Calculated properties

Q: What does DFT-LDA give for hexagonal InGaS₂ [No. 187] (remark: without LO-TO splitting)?
A: The highest phonon wavenumber at q = 0 (without LO–TO splitting) is 344 cm^-1.

Task: estimate the PET-MAD-S 1.6 (machine-learned potential) result for orthorhombic Na₄SbNbAs₄ [No. 23] (remark: without LO-TO splitting).
Answer: highest phonon wavenumber at q = 0 (without LO–TO splitting) 289 cm^-1

In experiments on unstrained GaAs (F-43m), the highest zone-centre phonon is 269.1 cm⁻¹ (polycrystal, 295 K, micro-Raman).
Q: What does revPBE give for zinc blende GaAs [No. 216] (-1.5% (001) biaxial strain) (remark: without LO-TO splitting)?
A: The highest phonon wavenumber at q = 0 (without LO–TO splitting) is 258 cm^-1.

Task: estimate the PET-OMat-S (machine-learned potential) result for tetragonal Ti₂WAl₉ [No. 123] (remark: without LO-TO splitting).
Answer: highest phonon wavenumber at q = 0 (without LO–TO splitting) 337 cm^-1